compound, symmetry, system, method, maximum local spin moment [μB], expt.
Nb2 O8 Ta1 V1, Cmmm, -, HSE06 hybrid DFT, 2.310, -
LiMnO2, Pmmn, +1% biaxial strain in the (010) plane, LAK, 3.625, "LiMnO2 (Pmmn): ordered moment 3.69 μB (for Mn, at 11 K, by neutron diffraction, on a powder)"
potassium dithioferrate (KFeS2), C2, in the unit cell of KFeSe2, DFT (PBEsol), 2.746, "unstrained KFeS2 (C2/c): ordered moment 2.43 μB (for Fe, moment 13 deg from chain axis)"
F12 Mn1 Sr2 Zn2, P-1, -, PBE+U, 2.970, -